Calculated properties

Formula & Space group & System & Functional & Result & measured \\
\hline
tin monoarsenide & I4mm & - & r2SCAN & density of states N(E) averaged over approximately EF ± 0.2 eV 0.248 states/eV per atom; mean Fermi velocity ⟨vF⟩ 14.00 10⁵ m/s; direction-averaged Drude plasma frequency 7.174 eV; Drude ħω_p (ab-plane component) 8.604 eV; Drude plasma frequency for light polarized along c 2.519 eV; directionally averaged resistivity–mean free path product 13.47 10⁻¹⁶ Ω m² & - \\
ruthenia & P42/mnm & +1.5% (001) biaxial strain & PBEsol & density of states N(E) averaged over approximately EF ± 0.2 eV 0.622 states/eV per atom; direction-averaged Drude plasma frequency 3.618 eV; Drude ħω_p (ab-plane component) 3.625 eV; Drude plasma frequency for light polarized along c 3.605 eV; directionally averaged resistivity–mean free path product 11.55 10⁻¹⁶ Ω m²; in-plane ρ0 × λ (⊥ c) 11.72 10⁻¹⁶ Ω m² & unstrained RuO2 (P42/mnm): plasma energy 5.22 eV (Drude term of Drude-Lorentz fit, bulk), plasma energy 3.16 eV (in the basal plane, reflectivity) \\
CaRh2P2 & I4/mmm & - & PBE & density of states N(E) averaged over approximately EF ± 0.2 eV 0.568 states/eV per atom & - \\
TaVCN & P3m1 & on the lattice of TaNbCN & PBEsol & density of states N(E) averaged over approximately EF ± 0.2 eV 0.871 states/eV per atom; mean Fermi velocity ⟨vF⟩ 2.353 10⁵ m/s; near-EF spin polarization -1.89 %; maximum atom-resolved spin moment 0.604 μ_B; direction-averaged Drude plasma frequency 3.615 eV; Drude ħω_p (ab-plane component) 3.068 eV & - \\
cadmium monoxide & Fm-3m & - & PBEsol+SOC & density of states N(E) averaged over approximately EF ± 0.2 eV 0.047 states/eV per atom & - \\
titanium monosulphide & P63/mmc & - & LDA & density of states N(E) averaged over approximately EF ± 0.2 eV 0.566 states/eV per atom; mean Fermi velocity ⟨vF⟩ 2.814 10⁵ m/s & - \\
ordered RuGe0.5Si0.5 & Fm-3m & - & PBE & density of states N(E) averaged over approximately EF ± 0.2 eV 0.157 states/eV per atom; mean Fermi velocity ⟨vF⟩ 8.872 10⁵ m/s & - \\
niobium hemicarbide & P-3m1 & pressurized to 12 GPa & r2SCAN & density of states N(E) averaged over approximately EF ± 0.2 eV 0.356 states/eV per atom; mean Fermi velocity ⟨vF⟩ 3.476 10⁵ m/s; direction-averaged Drude plasma frequency 3.304 eV; Drude ħω_p (ab-plane component) 3.231 eV; Drude plasma frequency for light polarized along c 3.445 eV; directionally averaged resistivity–mean free path product 22.76 10⁻¹⁶ Ω m² & - \\
cubic Laves phase LuAl2 & Fd-3m & - & LDA & density of states N(E) averaged over approximately EF ± 0.2 eV 0.597 states/eV per atom & - \\
ditantalum silicide & I4/mcm & - & r2SCAN & density of states N(E) averaged over approximately EF ± 0.2 eV 0.505 states/eV per atom; direction-averaged Drude plasma frequency 3.578 eV; Drude ħω_p (ab-plane component) 3.295 eV; Drude plasma frequency for light polarized along c 4.088 eV; directionally averaged resistivity–mean free path product 17.04 10⁻¹⁶ Ω m²; in-plane ρ0 × λ (⊥ c) 18.25 10⁻¹⁶ Ω m² & - \\
NbRuRhGa & P4mm & - & r2SCAN & density of states N(E) averaged over approximately EF ± 0.2 eV 0.636 states/eV per atom; mean Fermi velocity ⟨vF⟩ 4.031 10⁵ m/s; direction-averaged Drude plasma frequency 4.729 eV; Drude ħω_p (ab-plane component) 4.940 eV; Drude plasma frequency for light polarized along c 4.273 eV; directionally averaged resistivity–mean free path product 11.05 10⁻¹⁶ Ω m² & - \\
ZrHf2C3 & P-3m1 & cell parameters taken from ZrTa2C3 & PBE & density of states N(E) averaged over approximately EF ± 0.2 eV 0.138 states/eV per atom & - \\
Ta3Ru2Ti & P4/mmm & - & LDA & density of states N(E) averaged over approximately EF ± 0.2 eV 0.720 states/eV per atom & - \\
RuWMo2 & Fm-3m & cell parameters taken from NbWMo2 & PBE & density of states N(E) averaged over approximately EF ± 0.2 eV 1.379 states/eV per atom; mean Fermi velocity ⟨vF⟩ 3.366 10⁵ m/s & - \\
MoW2 & I4/mmm & - & PBEsol & density of states N(E) averaged over approximately EF ± 0.2 eV 0.507 states/eV per atom; mean Fermi velocity ⟨vF⟩ 7.309 10⁵ m/s; GH 146.4 GPa; Hill Young's modulus EH 379.7 GPa; C11 529.2 GPa; C12 203.8 GPa & - \\
CuWAl6 & P4/mmm & cell parameters taken from TiWAl6 & r2SCAN & density of states N(E) averaged over approximately EF ± 0.2 eV 0.508 states/eV per atom & - \\
rock-salt hafnium(IV) carbide & - & -1% (110) biaxial strain & r2SCAN & density of states N(E) averaged over approximately EF ± 0.2 eV 0.124 states/eV per atom; direction-averaged Drude plasma frequency 3.650 eV; directionally averaged resistivity–mean free path product 28.33 10⁻¹⁶ Ω m²; total energy per atom referenced to zero strain 4.492 meV/atom; average in-plane stress (tensile positive) -5.870 GPa & - \\
rock-salt lutetium monosulfide & Fm-3m & +1.5% (001) biaxial strain & PBEsol & density of states N(E) averaged over approximately EF ± 0.2 eV 0.416 states/eV per atom; mean Fermi velocity ⟨vF⟩ 9.246 10⁵ m/s; direction-averaged Drude plasma frequency 7.240 eV; Drude ħω_p (ab-plane component) 7.190 eV; Drude plasma frequency for light polarized along c 7.340 eV; directionally averaged resistivity–mean free path product 9.377 10⁻¹⁶ Ω m² & - \\
Ca3SiN & Pm-3m & - & PBEsol & density of states N(E) averaged over approximately EF ± 0.2 eV 0.757 states/eV per atom; direction-averaged Drude plasma frequency 2.852 eV; directionally averaged resistivity–mean free path product 18.52 10⁻¹⁶ Ω m² & - \\
strontium monosilicide & Cmcm & - & LDA & density of states N(E) averaged over approximately EF ± 0.2 eV 0.387 states/eV per atom & - \\
Hf2WCN2 & P3m1 & on the lattice of Nb2WCN2 & PW91 & density of states N(E) averaged over approximately EF ± 0.2 eV 0.450 states/eV per atom & - \\
ScSe & P63/mmc & on the lattice of ScTe & optB88-vdW & density of states N(E) averaged over approximately EF ± 0.2 eV 0.907 states/eV per atom; mean Fermi velocity ⟨vF⟩ 2.755 10⁵ m/s & - \\
ZrTiSi & R3m & - & SCAN & density of states N(E) averaged over approximately EF ± 0.2 eV 0.447 states/eV per atom; mean Fermi velocity ⟨vF⟩ 2.526 10⁵ m/s & - \\
AgAl & I41/amd & - & r2SCAN & density of states N(E) averaged over approximately EF ± 0.2 eV 0.338 states/eV per atom; mean Fermi velocity ⟨vF⟩ 10.13 10⁵ m/s & - \\
LaRu2Si2 & I4/mmm & - & PBE & density of states N(E) averaged over approximately EF ± 0.2 eV 0.430 states/eV per atom & - \\
HfNb2N3 & I4/mmm & - & PBE & density of states N(E) averaged over approximately EF ± 0.2 eV 0.406 states/eV per atom & - \\
ordered TaGe0.5Si1.5 & P4mm & - & r2SCAN & density of states N(E) averaged over approximately EF ± 0.2 eV 0.257 states/eV per atom & - \\
calcium subnitride & R-3m & - & PBEsol & density of states N(E) averaged over approximately EF ± 0.2 eV 0.302 states/eV per atom; mean Fermi velocity ⟨vF⟩ 4.569 10⁵ m/s; GH 15.74 GPa; Hill Young's modulus EH 41.27 GPa; C11 105.2 GPa; C12 29.68 GPa & - \\
L10 PtZn & P4/mmm & pressurized to 7.5 GPa & PBEsol & density of states N(E) averaged over approximately EF ± 0.2 eV 0.209 states/eV per atom; mean Fermi velocity ⟨vF⟩ 11.63 10⁵ m/s; GH 84.81 GPa; Hill Young's modulus EH 227.9 GPa; C11 390.6 GPa; C12 140.8 GPa & - \\
Cd3SnSe4 & P4/mmm & - & revPBE & density of states N(E) averaged over approximately EF ± 0.2 eV 0.146 states/eV per atom & - \\
TiW2 & P-3m1 & - & PBE+SOC & density of states N(E) averaged over approximately EF ± 0.2 eV 1.052 states/eV per atom; mean Fermi velocity ⟨vF⟩ 3.589 10⁵ m/s & - \\
RuIr & R-3m & - & PBE & density of states N(E) averaged over approximately EF ± 0.2 eV 0.940 states/eV per atom; mean Fermi velocity ⟨vF⟩ 6.787 10⁵ m/s & - \\